Calculated properties

- strontium yttrium bismuth selenide (SrYBiSe<sub>4</sub>) in P2/m, #10: r2SCAN+rVV10 (remark: with spin-orbit coupling) E<sub>hull</sub> (compound itself excluded from the hull) 42 meV per atom
- Al<sub>2</sub>SiO<sub>5</sub> in Pnnm, #58: HSE06 computed direct band gap 6.83 eV [measured: band gap 9.2 eV (andalusite, 300 K, normal-incidence specular reflectance)]
- cadmium zinc palladium telluride (Cd<sub>8</sub>Zn<sub>3</sub>PdTe<sub>12</sub>) in P1, #1: r2SCAN+rVV10 maximum local magnetic moment 0.60 μB, μ<sub>0M</sub> 0.00 T, energy of the lowest non-ferromagnetic order relative to the ferromagnetic state -55 meV per magnetic atom
- Ni<sub>47</sub>Ge<sub>16</sub>P in I4/mmm, #139: r2SCAN E<sub>f</sub> -0.2 eV per atom
- Sc5Sb4Se in Immm, (103) surface: r2SCAN electron work function 4.0 eV
- beta-Mg<sub>2</sub>Si, nonmagnetic calculation: r2SCAN mass per unit volume 2.00 g/cm^3, E<sub>coh</sub> 2.90 eV per atom [measured: Mg2Si (antifluorite, Fm-3m): density 1.99 g/cm³]
- cesium lutetium zinc selenide (CsLuZnSe<sub>3</sub>) in Cmcm, #63: HSE06 computed band-gap energy 3.1 eV
- CdSnSbP in Cc, #9: HSE06 computed band-gap energy 0.6 eV
- CuGeAsSe(11-20) slab in R3m, #160: r2SCAN (remark: on (11−20), next to As and Ge) ΔE‡_diss from H<sub>2</sub>(g) (r²SCAN) 0.626 eV, r2SCAN transition-state energy for H<sub>2</sub> dissociation 0.63 eV, final-state energy for H<sub>2</sub> dissociation onto adjacent sites (r2SCAN) -0.70 eV
- gadolinium tin oxide (Gd<sub>2</sub>Sn<sub>2</sub>O<sub>7</sub>) in Fd-3m, #227: r2SCAN bulk modulus K 185 GPa [measured: bulk modulus 193 GPa (polycrystal, ultrasonic resonance)]
- Ag<sub>2</sub>Al<sub>2</sub>SeS<sub>3</sub> in C2, #5: r2SCAN+rVV10, without spin-orbit coupling, over all directions electron effective mass m* 0.23 m_0
- cubic BaF<sub>2</sub>: r2SCAN+rVV10 bulk modulus K 64 GPa [measured: bulk modulus 56.9 GPa (fluorite, single crystal, from stiffness constants)]
- HgInPSe in R3m, #160: r2SCAN+rVV10 mass per unit volume 6.54 g/cm^3, E<sub>hull</sub> (compound itself excluded from the hull) 29 meV per atom, E<sub>coh</sub> 2.72 eV per atom
- PtSi<sub>3</sub>P<sub>2</sub> in P1, #1: r2SCAN+rVV10 mass per unit volume 5.55 g/cm^3, E<sub>hull</sub> (compound itself excluded from the hull) -59 meV per atom, E<sub>coh</sub> 5.07 eV per atom
- hexagonal GeSb4Te7 in P-3m1: r2SCAN atomic volume 33 Å^3/atom
- Er<sub>2</sub>Co<sub>2</sub>Sn intermetallic in Cmmm, #65, (010) surface plane: r2SCAN molecular H<sub>2</sub> adsorption energy (DFT, r2SCAN) -0.11 eV
- zirconium titanium telluride (ZrTi<sub>2</sub>Te) in Cmcm, #63: r2SCAN E<sub>f</sub> -0.5 eV per atom
- ilmenite-type MgGeO<sub>3</sub>: HSE06 computed direct band gap 6.14 eV, computed E<sub>g</sub> (with SOC) 6.01 eV [measured: MgGeO3 (Pbca): optical gap 5.68 eV (polycrystal, 295 K, diffuse reflectance)]
- Ge<sub>3</sub>SbTe<sub>6</sub> in P2<sub>1</sub>/m, #11: r2SCAN+rVV10 mass per unit volume 6.17 g/cm^3, E<sub>hull</sub> (compound itself excluded from the hull) 97 meV per atom, E<sub>coh</sub> 2.98 eV per atom, density of states at the Fermi energy 0.24 per eV per atom
- dysprosium hafnium nitride (DyHfN<sub>2</sub>) in R-3m, #166, neutral N vacancy: r2SCAN (remark: 4f moments left out) net magnetic moment of the vacancy supercell relative to the pristine supercell 0.00 μB
- HfBi intermetallic in P4/nmm, #129: r2SCAN+rVV10 mass per unit volume 12.33 g/cm^3, E<sub>hull</sub> (compound itself excluded from the hull) 34 meV per atom, E<sub>coh</sub> 4.87 eV per atom, density of states at the Fermi energy 0.53 per eV per atom
- K<sub>2</sub>Pd<sub>2</sub>Sn intermetallic in P-3m1, #164, (0001) surface plane: the study of adsorption in HSE06 (starting from r2SCAN's structures) HSE06-calculated hydrogen adsorption energy ΔE_H -0.15 eV, adsorption energy E<sub>ads</sub> of CO calculated with the HSE06 hybrid functional -0.664 eV, atomic hydrogen adsorption energy minus CO adsorption energy with the HSE06 hybrid functional 0.52 eV
- Ag<sub>2</sub>Ga<sub>2</sub>Se<sub>3</sub>S in C2, #5, Zn interstitial: the study of a defect (r2SCAN, against HSE06's band edges) defect formation energy at mid-gap under the most favorable growth conditions 2.10 eV, interstitial formation energy at mid-gap (elemental reference) 0.93 eV
- zirconium niobium arsenide (ZrNbAs) in Pnma, #62: r2SCAN magnetization M 0.0 μ_B/atom